First-principles data

* Pt1 Si1 Zr1 (F-43m): GGA-PBE (remark: without LO-TO splitting) ω_max(Γ) 256 cm^-1
* SnGe4SSe4 (C2/m), +1% biaxial strain in the (001) plane: PET-OMAD-S (machine-learned potential) mean atomic volume 22.2 A^3/atom
* Mg1 Sn3 (Cmmm): GGA-PBEsol formation energy from the elements -0.08 eV atom⁻¹
* Ge4 Ti1 V1 (F222), ε_biax = -2.4% in the (001) plane, all other strains zero: PET-OMAD-S (machine-learned potential) strain energy 15.86 meV/atom, half-trace of the in-plane stress tensor (compression negative) -7.633 GPa
* HgZn3Se2Te2 (Pmm2), +1.5% uniaxial strain along [100]: GGA-PBEsol (remark: without LO-TO splitting) ω_max(Γ) 207 cm^-1
* Hf2 La1 Na1 O6 (Pmm2): HSE06@PBE theoretical Eg (direct) 5.801 eV
* Se (C2/m), at 1.5 GPa: GGA-PBEsol mean atomic volume 21.4 A^3/atom; vs experimental value: Se (P21/c) at ambient pressure: volume 29.25 Å³/atom (150 K, diffraction)
* Ge3 N4 (I-43d): GGA-PBEsol (remark: doubtful) formation energy from the elements -0.10 eV atom⁻¹; vs experimental value: Ge3 N4 (phase not stated): formation enthalpy -15.7 kcal/mol (298 K)